Computed values

Crystal  Space group  System  Theory  Remark  Cell volume per atom [Å³ per atom]  experimental value
AuMnSb  I-4m2  -  LAK  -  23.2  AuMnSb (F-43m): volume = 21.58 Å³/atom (diffraction)
AlRbO<sub>2</sub>  Fd-3m  -  DFT (PBE)  -  16.7  volume = 15.47 Å³/atom (diffraction)
Ni<sub>2</sub>PtCoSi<sub>4</sub>  P2<sub>1</sub>/m  ε<sub>biax</sub> = -1.6% in the (001) plane  SevenNet-0 (machine-learned potential)  -  12.7  -
FeTi  Pm-3m  -  LAK  -  13.3  volume = 13.18 Å³/atom (diffraction)
Ta<sub>3</sub>Te<sub>4</sub>  C2/m  -  PET-OMat-S (machine-learned potential)  -  24.1  -
K2Se3  Pnma  -  DFT (PBEsol)  -  29.3  K2Se3 (Cmc21): volume = 30.89 Å³/atom (diffraction)
RuSe2  Pnnm  -  DFT (PBE)  -  18.9  RuSe2 (Pa-3): volume = 17.42 Å³/atom (diffraction)
RuHfSi  F-43m  at 16 gigapascals  MACE-MPA-0 (machine-learned potential)  -  16.8  -
Li<sub>3</sub>N  P6/mmm  -  MACE-MPA-0 (machine-learned potential)  -  10.9  volume = 11.36 Å³/atom (diffraction)
AlGa<sub>2</sub>In<sub>2</sub>P<sub>5</sub>  F222  -  DFT (r2SCAN)  -  22.3  -
AgLaSeTe  R3m  at 2 gigapascals  PET-MAD-S 1.6+D3(BJ) (machine-learned potential)  doubtful: the cells may differ in a second way, such as a distortion that only some of them made, so their differences needn't come from the stated change  27.6  -
ordered GeTe<sub>0.5</sub>S<sub>0.5</sub>  P4/mmm  -  DFT-LDA  -  22.2  -
Al<sub>2</sub>Ni<sub>3</sub>  P4/mmm  ε<sub>biax</sub> = +1.5% in the (001) plane  DFT (PBEsol)  -  11.6  -
ordered Ta<sub>1.5</sub>Nb<sub>0.5</sub>O<sub>5</sub>  Pmm2  -  PET-MAD-S 1.6 (machine-learned potential)  -  12.4  -
HfZr2Mn2Ge6  Pmmn  -  DFT (PBE)  -  17.0  -
RbLiAu2  P4/mmm  at 8 GPa  BLYP  -  20.9  -